Calculated properties

crystal & space group & system & theory & volume per atom [Å3/atom] & measured \\
\hline
ordered BaZr$_{0.5}$Ti$_{0.5}$O$_{3}$ & Pmm2, no. 25 & +3% biaxial strain in the (001) plane & PET-MAD-S 1.6 (machine-learned potential) & 14.5 & - \\
Cu2FeSnS4 & Fmm2 & - & GGA-PBEsol & 19.0 & Cu2FeSnS4 (P-42m): volume 19.84 Å³/atom (diffraction) \\
Na$_{2}$HgI$_{4}$ & I-4, no. 82 & -2% biaxial strain in the (001) plane & r2SCAN meta-GGA & 43.5 & - \\
LiInAsCl & P-6m2, no. 187 & - & GGA-PBE & 28.7 & - \\